Computed values

- monoclinic Cd3NCl2I in Pm, #6: r²SCAN (remark: doubtful) hole mass (harmonic mean over directions) 0.466 m_e
- trigonal Sr2GeN2F2 in P-3m1, #164: r2SCAN+D3(BJ) (remark: doubtful) hole mass (harmonic mean over directions) 3.905 m_e
- C15 TiCo2 in Fd-3m, +3% biaxial strain in the (110) plane, other dimensions held: MS-PBEl density of states within about 0.2 eV of the Fermi level 1.457 states/eV per atom, energy relative to the unstrained cell 31.61 meV/atom, mean in-plane stress, positive in tension 13.36 GPa
- monoclinic Cu2AlInW4O16 in C2, #5: GGA-PBEsol (remark: doubtful) mean electronic relative permittivity 8.477, long-wavelength refractive index (mean over directions) 2.912
- monoclinic CuCdAlS3 in Cm, #8, -2% biaxial strain parallel to (001): GGA-PBEsol energy relative to the unstrained cell 5.027 meV/atom, mean in-plane stress, positive in tension -2.011 GPa
- Ta4Se3S5 in P3m1: HSE06+D3(BJ) density of states within about 0.4 eV of the Fermi level 0.363 states/eV per atom
- cubic ZrTiMoCu in F-43m, #216: LDA density of states within about 0.2 eV of the Fermi level 0.760 states/eV per atom, mean Fermi velocity 3.668 10⁵ m/s
- tetragonal Au2GaBS4 in I-4, #82: GGA-PBEsol (remark: doubtful) mean electronic relative permittivity 11.06, long-wavelength refractive index (mean over directions) 3.326
- orthorhombic ScInN2 in Pmmn, #59, [001] axis strained uniaxially by -2%: r²SCAN longest distance from Sc to its first shell of neighbours 2.318 Å, mean transverse strain 0.481 %
- orthorhombic HfZrPd3Ag in Imm2, #44: r2SCAN+SOC density of states within about 0.4 eV of the Fermi level 0.391 states/eV per atom, energy of mixing from Hf2Pd3Ag and Zr2Pd3Ag in the P4mm structure 0.623 meV/atom
- tetragonal Pt2PdSn in P4/mmm, #123: GGA-PBEsol transverse speed of sound in a polycrystal 2.157 km/s, elastic Debye temperature 286.8 K
- In3BP4 in Amm2: HSE density 4.566 g/cm³, mean distance to the nearest neighbour 2.270 Å, lattice constant a 3.928 Å, lattice constant b 7.871 Å, lattice constant c 11.27 Å, mean distance from the In site to its 4 nearest neighbours 2.519 Å
- tetragonal Ta2TiC3 in P4/nmm, #129: GGA-PBEsol volume 10.6 Å³/atom
- tetragonal selenious anhydride (SeO2) in P41212, #92: r2SCAN+D3(BJ)-ATM (remark: doubtful: it includes the strain energy of another functional's geometry) energy of formation -0.67 eV/atom; vs experimental value: SeO2 (P42/mbc): formation enthalpy = -225.1 kJ/mol, or -0.77767 eV/atom (298 K)
- trigonal SnPt3S8 in P-3m1, #164: r2SCAN+rVV10 mean electron mass 0.59 m_e
- orthorhombic HfSnGe2O8 in Cmmm, #65: GGA-PBEsol hole mass (harmonic mean over directions) 1.509 m_e, shear modulus (Hill average) 110.1 GPa, Young's modulus (Hill average) 283.0 GPa, Poisson's ratio (Hill average) 0.285, longitudinal speed of sound in a polycrystal 7.102 km/s
- Cs2RbKH4 in P4/mmm: LDA (remark: doubtful: the cell and its end members may not have kept one structure) energy of mixing from Rb3KH4 and Cs3KH4 in the Pm-3m structure 8.493 meV/atom
- tetragonal LaZn4Ag2 in I4/mmm, #139: mBEEF density of states within about 0.2 eV of the Fermi level 0.282 states/eV per atom
- tetragonal Rh2AgZn3 in P4/mmm, #123: GGA-PBEsol lowest optical phonon at the zone centre (negative if imaginary) 97.24 cm⁻¹, resistivity from phonons at 300 K (in the basal plane) 5.307 μΩ cm, resistivity from phonons at 300 K (along c) 7.769 μΩ cm, electron-phonon coupling constant λ 0.136, electrons' mean free path at 300 K 25.73 nm
- Ba4FeCoO6 in C2/m: HSE (remark: doubtful) hole mass (harmonic mean over directions) 0.993 m_e
- monoclinic CrPt2Ni2 in C2/m, #12: r²SCAN (remark: not the ground state) energy of formation -0.13 eV/atom
- tetragonal CrMn2Pt in P4/mmm, #123: PET-OMat-S (machine-learned potential) energy of formation -0.21 eV/atom
- φ-AgIn2, -3% biaxial strain parallel to (110): HISS density of states within about 0.2 eV of the Fermi level 0.285 states/eV per atom, mean in-plane stress, positive in tension -2.565 GPa
- orthorhombic columbium (Nb) in Fddd, #70, at 6 GPa: PET-MAD-S 1.6 (machine-learned potential) volume 17.6 Å³/atom; vs experimental value: Nb (Im-3m) at ambient pressure: volume = 18.07 Å³/atom (diffraction)
- orthorhombic Zr2TaNbGe2 in Immm, #71: GGA-PBEsol volume 18.2 Å³/atom
- rhombohedral copper aluminium ditelluride (CuAlTe2) in R3m, #160: PET-OMAD-S (machine-learned potential) (remark: without LO-TO splitting) top optical phonon 366 cm-1
- orthorhombic HfSn2GeO8 in Cmmm, #65: r²SCAN bulk modulus 220 GPa
- monoclinic MoAl7 in P2/m, #10: r²SCAN density of states within about 0.2 eV of the Fermi level 0.482 states/eV per atom
- BaRu2SiP in I4mm: GGA-PBEsol density of states within about 0.2 eV of the Fermi level 0.401 states/eV per atom, shear modulus (Hill average) 58.45 GPa, Young's modulus (Hill average) 141.7 GPa, elastic constant C11 204.5 GPa, elastic constant C12 89.17 GPa, elastic constant C13 47.27 GPa
- cubic YZrLi2 in Fm-3m, #225, lattice parameters set to YZrZn2 values: WC computed band gap 0.00 eV
- Ag4SrPbO4 in C2: MACE-MPA-0 (machine-learned potential) bulk modulus 35 GPa
- Li2SiSe3 in Imm2: GGA-PBEsol hole mass (harmonic mean over directions) 0.824 m_e